DFT results

stannite-type GaZn2CuS4 (+2% uniaxial strain along [001]) was studied in PET-MAD-S 1.6+D3(BJ) (machine-learned potential), where its volume equals 18.9 Å³ per atom. In experiments on unstrained GaZn2CuS4 (I-42m), the volume is 19.03 Å³/atom (299 K, diffraction). silver(II) oxide (space group P4_2/mmc, #131) was studied in GGA-PBE, where its volume equals 15.1 Å³ per atom. In the lab, AgO (C2/c) shows a volume of 13.33 Å³/atom (diffraction). WTiO4 (space group I-4m2, #119) (-1.5% biaxial strain in the (001) plane) was studied in GGA-PBEsol, where its volume equals 10.5 Å³ per atom. Ge3Hf3N8 (space group P-6, #174) (-1% biaxial strain in the (0001) plane) was studied in PET-OMat-S+D3(BJ) (machine-learned potential), where its volume equals 14.5 Å³ per atom. SnCd3Te4 (space group I4/mmm, #139) was studied in r²SCAN, where its volume equals 29.0 Å³ per atom. Within SevenNet-l3i5 (machine-learned potential), Fe5Pd (space group P-6m2, #187) is found to have a volume of 11.8 Å³ per atom. Ga2FeTe4 (space group P-42m, #111) (+2% biaxial strain in the (001) plane) was studied in GGA-PBEsol (remark: not the ground state), where its volume equals 29.7 Å³ per atom. Bi2Ag3SbSe6 (space group P-3m1, #164) was studied in GGA-PBE, where its volume equals 24.9 Å³ per atom. Within GGA-PBEsol, Ag3Ni3Mo2 (space group Pm, #6) is found to have a volume of 13.9 Å³ per atom. Within r2SCAN+D3(BJ)-ATM, Al2AsSb (space group P3m1) is found to have a volume of 25.8 Å³ per atom. Within RPBE, Ga2AlAs3 (space group P3m1) is found to have a volume of 24.7 Å³ per atom. Within MACE-MPA-0 (machine-learned potential), FePd (space group R-3m, #166) is found to have a volume of 14.1 Å³ per atom. SbB5N6 (space group R32, #155) was studied in GFN1-xTB (tight binding), where its volume equals 10.2 Å³ per atom. Within vdW-DF, NbScCa2O6 (space group P4/mmm, #123) (at 4.5 GPa) is found to have a volume of 13.0 Å³ per atom. Ag2CuSn (space group P-6m2) (at 8 GPa) was studied in LDA, where its volume equals 16.0 Å³ per atom. Within PET-MAD-S 1.6 (machine-learned potential), V4N (space group Pm-3m, #221) is found to have a volume of 12.0 Å³ per atom. skippenite (Bi2Se2Te) (space group R-3m) (+1.6% uniaxial strain along [11-20]) was studied in PET-MAD-S 1.6+D3(BJ) (machine-learned potential), where its volume equals 30.8 Å³ per atom. When unstrained Bi2Se2Te (R-3m) is measured, the volume is 29.43 Å³/atom (diffraction). TlCuBa2O5 (space group P4/mmm, #123) (+2% biaxial strain in the (001) plane) was studied in GGA-PBE, where its volume equals 16.4 Å³ per atom. In the lab, unstrained TlCuBa2O5 (P4/mmm) shows a volume of 15.71 Å³/atom (diffraction). Pb3CuZr5 (space group P6_3/mcm, #193) (at 0.5 GPa) was studied in EAM (force field) (remark: doubtful: it relaxed to a cell whose proportions differ from the given one's by over 8%), where its volume equals 26.1 Å³ per atom. Within GGA-PBE, CuPt-ordered In0.5Ga0.5As is found to have a volume of 26.7 Å³ per atom. Zr2TaC2Si (space group P3m1, #156) was studied in GGA-PBEsol, where its volume equals 14.0 Å³ per atom. Within PET-OMAD-S (machine-learned potential), AlGa3In2P6 (space group Cm, #8) is found to have a volume of 21.8 Å³ per atom. Fe7PtPd6 (space group P4/mmm) was studied in SevenNet-l3i5 (machine-learned potential), where its volume equals 14.1 Å³ per atom. Pb4GdMg9 (space group I4/mcm, #140) was studied in PBE+U, where its volume equals 26.3 Å³ per atom.